Calculated properties

YSn₂ (space group I4₁/amd) was studied in GAM (remark: doubtful: it relaxed to a cell whose proportions differ from the given one's by over 8%), where its density of states within about 0.2 eV of the Fermi level equals 0.740 states/eV per atom. scheelite-type YVO₄ was studied in r²SCAN, where its formation energy equals -3.31 eV per atom. Within PBEsol, TaMn₂In (space group P4/mmm) (spin polarization neglected) is found to have a volume of 14.5 Å³ per atom. Within HSE06, Hf2TiN (space group Cmmm) (on the lattice of Hf2ZrN) is found to have a density of states within about 0.2 eV of the Fermi level of 0.398 states/eV per atom and a mean Fermi velocity of 4.263 10⁵ m/s. FrAg₃S₂ (space group P3̄m1) was studied in PBEsol, where its theoretical smallest direct gap equals 2.175 eV. Within SevenNet-0 (machine-learned potential), Co₅Ni (space group Cmmm) is found to have a volume of 10.9 Å³ per atom. Within HSE06, Ti₈NiCd₃ (space group P4/mmm) (remark: doubtful: it includes the strain energy of another functional's geometry) is found to have a formation energy of -0.13 eV per atom. Ba₃GaO₄F (space group I4/mcm) was studied in r2SCANh, where its theoretical band gap equals 5.59 eV. C₃H₅NSe₂ (space group P1̄) (in the C₃H₅NS₂ lattice) was studied in HSE06+D3(BJ), where its theoretical smallest direct gap equals 3.032 eV. Within PBEsol, FeCoSi (space group P6₃/mmc) is found to have a formation energy of -0.44 eV per atom. Within PET-OMat-S (machine-learned potential), ZnAu₅P (space group P4/mmm) is found to have an elastic constant C44 of 15.84 GPa, a Poisson's ratio (Hill average) of 0.434, a longitudinal speed of sound in a polycrystal of 3.019 km/s, a transverse speed of sound in a polycrystal of 1.034 km/s and an elastic Debye temperature of 133.8 K. As measured, CoSnF6 (R-3) has a volume of 13.65 Å³/atom (diffraction). Within r²SCAN, CoSnF₆ (space group I4/m) (spin polarization neglected) is found to have a volume of 14.5 Å³ per atom. Within PBEsol, Pb₂LiCuS₂F₂ (space group P4̄m2) ((001) plane strained biaxially by -3.6%) is found to have an electron effective mass of 0.31 electron masses. FeC₆Ge₂N₆ (space group P3̄) was studied in r2SCAN+rVV10 (remark: doubtful: the cell's symmetry or starting geometry may have kept it from a lower structure), where its theoretical smallest direct gap equals 4.179 eV. Within PET-OMat-S (machine-learned potential), PbZn₄Te₅ (space group R3̄m) is found to have a volume of 26.2 Å³ per atom. Within revTPSS, Ti₅C₄N (space group Immm) is found to have a density of states within about 0.2 eV of the Fermi level of 0.200 states/eV per atom.